At the r2SCAN+SOC level, TiTa$_2$W$_3$ in P$\bar{3}$m1, No. 164 shows an average volume per atom of 16.5 Å3/atom.
At the GGA-PBEsol level, rock-salt CaTe in Fm-3m shows an average volume per atom of 31.3 Å3/atom. When CaTe (Fm-3m) is measured, the volume is 31.93 Å³/atom (diffraction).
According to GGA-PBEsol, W$_3$RuN$_4$ in P3m1, No. 156 has an average volume per atom of 11.4 Å3/atom.
According to PET-OMat-S (machine-learned potential), Sr$_4$Sn$_2$SiGe$_3$ in Cm, No. 8 has an average volume per atom of 28.5 Å3/atom.
According to PET-OMat-S (machine-learned potential), HfNiCuIn in F$\bar{4}$3m, No. 216 (-1% biaxial strain in the (001) plane) has an average volume per atom of 15.7 Å3/atom.
According to PET-MAD-S 1.6 (machine-learned potential), AuPd$_2$In$_3$ in P4/mmm, No. 123 has an average volume per atom of 18.3 Å3/atom.
At the GGA-PBEsol level, Cs$_2$GeF$_2$Cl$_4$ in I4/mmm, No. 139 (at 1 GPa) shows an average volume per atom of 25.7 Å3/atom.
According to HSE, KRhSe$_2$ in R$\bar{3}$m, No. 166 has an average volume per atom of 22.7 Å3/atom.
According to HISS, Ti2RuSi2 in C2/m has an average volume per atom of 14.3 Å3/atom.
According to PET-OMat-S (machine-learned potential), BaZrF6 in Cmme (+3% biaxial strain in the (001) plane) has an average volume per atom of 16.0 Å3/atom. Experiment gives unstrained BaZrF6 (Cmme) a volume of 15.02 Å³/atom (293 K, diffraction).
According to HSE, Cu2CdGeSeTe3 in Cm (+0.75% biaxial strain in the (001) plane) has an average volume per atom of 27.6 Å3/atom.
At the r²SCAN level, CsBeBr3 in Cmc21 shows an average volume per atom of 33.8 Å3/atom.
According to TPSSh, LiH in R3m, No. 160 (-1.5% biaxial strain in the (0001) plane) has an average volume per atom of 7.5 Å3/atom. Experiment gives unstrained LiH (Fm-3m) a volume of 8.45 Å³/atom (diffraction).
At the GGA-PBEsol level, YPd$_6$Zn in P4/mmm, No. 123 shows an average volume per atom of 15.5 Å3/atom.
At the mBEEF level, Ti$_2$S in P6$_3$/mmc, No. 194 shows an average volume per atom of 15.9 Å3/atom. As measured, Ti2S (Pnnm) has a volume of 14.72 Å³/atom (diffraction).
According to PET-OMat-S (machine-learned potential), C15 NbCr$_2$ in Fd$\bar{3}$m, No. 227 (+0.8% uniaxial strain along [001]) has an average volume per atom of 14.0 Å3/atom. As measured, unstrained NbCr2 (Fd-3m) has a volume of 14.13 Å³/atom (diffraction).
According to GGA-PBEsol, chalcopyrite CdSiP$_2$ (-1% biaxial strain in the (001) plane) has an average volume per atom of 20.8 Å3/atom.
According to r²SCAN, Cu4SnGeS6 in Cm has an average volume per atom of 19.1 Å3/atom.
According to PET-OMAD-S (machine-learned potential), β-cristobalite SiO$_2$ in I$\bar{4}$2d, No. 122 has an average volume per atom of 15.3 Å3/atom. When SiO2 (P3121) is measured, the volume is 12.62 Å³/atom (diffraction).
At the GGA-PBEsol level, YAlO$_3$ in Imma, No. 74 (-2% uniaxial strain along [100]) shows an average volume per atom of 10.0 Å3/atom. Experimentally, unstrained YAlO3 (P63/mmc) has a volume of 12.34 Å³/atom (diffraction).
According to rev-vdW-DF2, Hf$_2$ZnN in P6$_3$/mmc, No. 194 (at 1.5 GPa) has an average volume per atom of 15.4 Å3/atom.
At the PET-OMat-S (machine-learned potential) level, SrSbBiO$_6$ in P312, No. 149 (-1.5% uniaxial strain along [11-20]) shows an average volume per atom of 15.8 Å3/atom.
According to HSE, PdCuZn in I4mm, No. 107 (remark: doubtful: it relaxed to a cell whose proportions differ from the given one's by over 8%) has an average volume per atom of 13.6 Å3/atom.
According to r²SCAN, ZnTe in P6$_4$22, No. 181 has an average volume per atom of 25.9 Å3/atom. Experiment gives ZnTe (F-43m) a volume of 28.22 Å³/atom (diffraction).